Calculated properties

compound; symmetry; case; method; remark; theoretical band gap [eV]; expt.
SnGe7Pb4; Cm; -; DFT-PBE; -; 0.0; -
Sn3Ag12Sb; Pmm2; uniaxial [100] strain of -4.5%, laterally clamped; DFT-PBEsol; -; 0.0; -
MgSiN2; P3m1; -; DFT (LDA); -; 1.5; MgSiN2 (wurtzite-type superstructure, orthorhombic, Pna21): band gap = 5.6 eV (powder, X-ray absorption and emission spectroscopy)
Hf2SrBaO6; P4/mmm; uniaxial [010] strain of +2%, laterally clamped; PBE+D3(BJ)-ATM; -; 3.6; -
MoWNb; P3m1; ε_biax = -2% in the (0001) plane; SCAN; -; 0.0; -
calcite-type AlBO3; R-3c; -; DFT-PBEsol; -; 5.7; -
ZrSi5N8; Pm; -; HSE06@PBE; -; 4.2; -
GaInMg3O6; R3m; -; DFT-PBEsol; -; 2.1; -
Mo3CrN4; P2/m; +3% biaxial strain in the (001) plane, other dimensions held; LAK; doubtful; 0.0; -
YSc4N5; C2/m; -; DFT-PBE; -; 0.0; -
Mn2SiO4; Fd-3m; -; WC; not the ground state; 0.0; -
Hf3ZrO8; Immm; -; DFT-PBEsol; -; 3.7; -
FeBiLaScO6; R3; -; PBE0; not the ground state; 4.2; -
TaMoSe3Te; P3m1; -1.5% uniaxial strain along [1-100], other dimensions held; DFT (LDA); -; 0.0; -
SnHfGeSiO8; P2; -; DFT-HSE06; -; 4.2; -
TiZrSi2; P2/m; -; DFT-PBEsol; -; 0.0; -
WSe2; -; sheet, +2% biaxial strain in its plane; DFT-HSE06; -; 1.9; -
double perovskite MoMnBa2O6; Fm-3m; -; DFT-PBE; -; 0.0; -
Er; P63/mmc; -; DFT-PBEsol; not the ground state; 0.0; band gap = 0 eV (a metal, no gap)
MgCdCl4; -; atomically thin sheet, in-plane εxx = εyy = +3.2%; GLLB-SC; -; 6.7; -
cubic perovskite CaTlF3; -; same cell size and shape as CsCaF3; WC; -; 4.4; -
SiPCl; P1; uniaxial [001] strain of +1.6%, laterally clamped; HSE06@PBE; -; 1.3; -
Zr2LaNaO6; Fm-3m; -; DFT-PBEsol; -; 2.6; -
YGaAl2N4; Pm; on the lattice of InGaAl2N4; HSEsol; -; 3.5; -